orthorhombic W2MoSi6 (C222), +1% [001] uniaxial strain
functional: GGA-PBE
computed band gap: 0.00 eV

tetragonal Ca2BiTaO6 (I4/m), under an applied pressure of 2 GPa
functional: optB88-vdW
computed band gap: 2.44 eV

PbTiN2 (R-3m), at 15 GPa
functional: GGA-PBE
computed band gap: 0.00 eV

tetragonal Y2Hf2O5Se2 (I4/mmm), under an applied pressure of 4 GPa
functional: HSE06
computed band gap: 2.94 eV

Hf2CSi (Imm2)
functional: LDA
computed band gap: 0.00 eV

Gd2SiWO8 (I-4), at 2 GPa
functional: GGA-PBEsol
computed band gap: 2.81 eV

Ag (R-3m), -1.5% uniaxial strain along [1-100]
functional: SCC-DFTB (tight binding)
computed band gap: 0.00 eV
experiment: unstrained Ag (Fm-3m): band gap = 0 eV (a metal, no gap)

Hf4Ti3N7 (C2/m), -1% uniaxial strain along [010]
functional: SCAN
computed band gap: 0.00 eV

trigonal Mn2Sb2O5 (P-3m1), under an applied pressure of 4.5 GPa
functional: PBE+D2
computed band gap: 0.00 eV

WMoSTe3 (P3m1), -2% uniaxial strain along [1-100]
functional: LDA
computed band gap: 0.43 eV

BaGeO2, 2D sheet, with the lattice vectors of PbGeO2
functional: HSE06
computed band gap: 2.66 eV

rhombohedral Ge7C5 (R3)
functional: LDA
computed band gap: 0.48 eV

CdSnSi2O7 (C2)
functional: WC
computed band gap: 2.52 eV

Cs2PbGeBr6 (Fm-3m)
functional: GGA-PBEsol
computed band gap: 0.87 eV

trigonal Mg3SeTe2 (P3m1), under biaxial strain of -1% in the (0001) plane
functional: GW (G0W0@PBE)
computed band gap: 3.06 eV

cubic perovskite lead metastannate
functional: BLYP
computed band gap: 0.00 eV
experiment: PbSnO3 (Fd-3m): band gap = 2.8 eV (powder, UV-vis diffuse reflectance)